First-principles data

When mercury sulfide (HgS) (P63mc, #186) (at 12 GPa) is calculated with Stillinger-Weber (force field), the volume is 22 Å³ per atom. As measured, HgS (F-43m) at ambient pressure has a volume of 25.05 Å³/atom (diffraction). When Cs2Fe3HfF12 (C2/m) is calculated with PBE+U, the volume is 18 Å³ per atom. We ran AM05 on CdHgAsCl (P3m1, #156) and found that its volume is 30 Å³ per atom. We ran PBE on LuYSc2O6 (P4/mmm, #123) and found that its volume is 13 Å³ per atom. We ran r2SCAN+rVV10 on SbGaSe2Te (R3m, #160) and found that its volume is 27 Å³ per atom. When Cs2NaAuCl6 (I4/mmm, #139) (at 6 GPa) is calculated with PBE, the volume is 26 Å³ per atom. We ran PET-OMat-S (machine-learned potential) on rock-salt NdSe (Fm-3m) and found that its volume is 27 Å³ per atom. Experiment gives it a volume of 24.25 Å³/atom (diffraction). We ran PBEsol on CdHgTe2 (P-4m2, #115) (-1% uniaxial strain along [100]) and found that its volume is 34 Å³ per atom. We ran optB88-vdW on graphite (carbon) (P63/mmc, #194) and found that its volume is 9 Å³ per atom. Experimentally, C (P63/mmc) has a volume of 8.82 Å³/atom (diffraction). We ran PBE on wurtzite indium phosphide (at 1.5 GPa) and found that its volume is 26 Å³ per atom. In experiments on InP (F-43m) at ambient pressure, the volume is 25.27 Å³/atom (diffraction). When Sc4InN5 (R-3m) is calculated with PBEsol, the volume is 11 Å³ per atom. We ran PBEsol on SrZrZn4Sb4 (P2/m, #10) and found that its volume is 24 Å³ per atom. We ran PET-OMat-S (machine-learned potential) on HfTiS4 (I-4m2, #119) (+1% biaxial strain in the (100) plane) and found that its volume is 23 Å³ per atom. We ran MACE-MPA-0 (machine-learned potential) on YAlO3 (R3) and found that its volume is 12 Å³ per atom. As measured, YAlO3 (P63/mmc) has a volume of 12.34 Å³/atom (diffraction). When NaScSe2 (R-3m, #166) is calculated with MACE-MPA-0 (machine-learned potential), the volume is 24 Å³ per atom. When Ge2SbScTe5 (P3m1, #156) (+1.2% biaxial strain in the (0001) plane) is calculated with LDA, the volume is 28 Å³ per atom. We ran PBEsol on hafnium oxysulfide (HfOS) (P213, #198) and found that its volume is 15 Å³ per atom. We ran PBE on SmMn5Ga7 (Imm2, #44) and found that its volume is 15 Å³ per atom. We ran PBE on ZrSn2GeSi2N8 (Pm, #6) (-4.5% uniaxial strain along [001]) and found that its volume is 14 Å³ per atom. We ran GFN1-xTB (tight binding) on GaAlP2 (P-4m2, #115) and found that its volume is 22 Å³ per atom. When SbB2As3 (Cmc21) (at 16 GPa) is calculated with MACE-MPA-0 (machine-learned potential), the volume is 16 Å³ per atom. We ran PBE+D3(BJ) on Hg2NBr (R3m) (at 4 GPa) and found that its volume is 22 Å³ per atom. When Ga5AlP6 (Pm) (+3% biaxial strain in the (001) plane) is calculated with PBEsol, the volume is 21 Å³ per atom. When Pb8S6SeTe (R-3m, #166) (-1% uniaxial strain along [0001]) is calculated with PBE, the volume is 28 Å³ per atom. We ran LDA on zinc-blende cadmium sulfide (F-43m, #216) and found that its volume is 24 Å³ per atom. In experiments on CdS (F-43m), the volume is 24.81 Å³/atom (diffraction). We ran PET-MAD-S 1.6 (machine-learned potential) on Pt8Ge3Si5 (Pm, #6) and found that its volume is 16 Å³ per atom. We ran r2SCAN on Li3Al2 (R-3m) and found that its volume is 16 Å³ per atom. When Ta2CN (P3m1, #156) (-1% biaxial strain in the (0001) plane) is calculated with PBE, the volume is 13 Å³ per atom. When ZrTi3O8 (P-4m2, #115) (+1.2% biaxial strain in the (001) plane) is calculated with PBE, the volume is 13 Å³ per atom. When Ag3Al4 (I4/mmm) is calculated with PBEsol, the volume is 16 Å³ per atom. We ran PBE on copper peroxide (CuO2) (Fd-3m, #227) and found that its volume is 12 Å³ per atom. In experiments on CuO2 (Fmmm), the volume is 18.93 Å³/atom (diffraction). When AuInSn3 (Cc, #9) (-1% uniaxial strain along [001]) is calculated with PET-OMat-S (machine-learned potential), the volume is 26 Å³ per atom.